Simulation summary

planar-constrained hexagonal h-ZnO with 16.7% of the cations replaced by Li and 16.7% by Y, fully relaxed Zn₃₂Li₈Y₈O₄₈ supercell, one special quasi-random structure; LDA (remark: not checked against measurements); lattice constant a 3.448 Å; lattice constant c 4.468 Å
polar orthorhombic (Pca21) Hf₀.₅Zr₀.₅O₂ with Ba on 6.25% of the cation sites and compensating vacancies on 3.12% of the O sites, (111) film, 0% epitaxial strain, one Hf₁₅Zr₁₅Ba₂O₆₂ SQS supercell; LDA (remark: not checked against measurements); lattice constant a 5.240 Å; lattice constant b 4.991 Å; lattice constant c 5.066 Å
layered hexagonal (held flat) Zn0.67Mg0.33O with Si on 2.08% of the cation sites and compensating vacancies on 2.08% of the cation sites, stress-free, one quasi-random Zn30Mg16SiO48 cell; r2SCAN+rVV10 (remark: not checked against measurements); lattice constant a 3.441 Å; lattice constant c 4.313 Å
polar orthorhombic (Pca21) HfO2 with La on 6.25% of the cation sites and compensating vacancies on 1.56% of the O sites, with the dopants filling adjacent cation planes in turn, normal to the polar phase's b axis, stress-free, Hf30La2O63 cell; r2SCAN+rVV10 (remark: not checked against measurements); lattice constant a 5.263 Å; lattice constant b 5.048 Å; lattice constant c 5.086 Å
polar orthorhombic HfO₂ (space group Pca2_1) with 6.25% of the cations replaced by Mg and 12.5% by Nb, fully relaxed Hf₂₆Nb₄Mg₂O₆₄ supercell, one special quasi-random structure; LDA (remark: not checked against measurements); lattice constant a 5.168 Å; lattice constant b 4.951 Å; lattice constant c 4.982 Å
Pca21-phase ZrO₂ doped with 6.25% La and 6.25% Sc (cation-site basis) and containing 3.12% compensating O vacancies (O-site basis), fully relaxed Zr₂₈La₂Sc₂O₆₂ supercell, one special quasi-random structure; r2SCAN (remark: not checked against measurements; a more distorted form of the stress-free polar phase is lower); lattice constant a 5.301 Å; lattice constant b 5.099 Å; lattice constant c 5.153 Å
Ni₂Si (Pnma), isostructural with Co₂Si, with b the shortest axis and c the longest; PBEsol; lattice constant a 4.920 Å; lattice constant b 3.702 Å; lattice constant c 7.010 Å; vs experiment: a = 7.061, b = 4.992, c = 3.741 Å (orthorhombic Co2Si-type, 300 K, Pbnm setting, powder x-ray diffraction, on the paper's own axes)
B1-phase AlN with Ga occupying 4.17% and La occupying 4.17% of cation sites, fully relaxed Al₄₄Ga₂La₂N₄₈ supercell, one special quasi-random structure; LDA (remark: not checked against measurements); lattice constant a 4.098 Å
perovskite SrZrO3 with 1 Al for Zr and 1 interstitial H in 8 formula units, lowest arrangement found, stress-free, space group P1, pseudocubic axes a ≤ b ≤ c; PBEsol (remark: not checked against measurements); lattice constant a 4.023 Å; lattice constant b 4.062 Å; lattice constant c 4.091 Å; volume per formula unit 66.85 Å³; mean bond angle at the anions that join octahedra 158.9 degrees; largest deviation of a cell angle from 90° 0.1 degrees
In-doped anatase TiO₂ with 1 In on the Ti sublattice and 1 H at interstitial sites per 16 f.u., lowest-energy configuration found, zero stress, space group Pm, axes of the ideal anatase cell with a ≤ b; LDA (remark: not checked against measurements); lattice constant a 3.745 Å; lattice constant b 3.778 Å; lattice constant c 9.570 Å; volume per formula unit 33.85 Å³; largest deviation of a cell angle from 90° 0.2 degrees
layered hexagonal Zn₀.₆₇Mg₀.₃₃O with Al donors on 12.5% of the cation sublattice and compensating metal-site vacancies on 6.25% of it, flat layers imposed, fully relaxed Zn₂₃Mg₁₆Al₆O₄₈ supercell, one special quasi-random structure; r2SCAN (remark: not checked against measurements); lattice constant a 3.421 Å; lattice constant c 4.267 Å
rock salt Al0.67Sc0.33N with Hf on 2.08% of the cation sites and C on 2.08% of the anion sites, stress-free, one quasi-random Al31Sc16HfCN47 cell; PBEsol (remark: not checked against measurements); lattice constant a 4.228 Å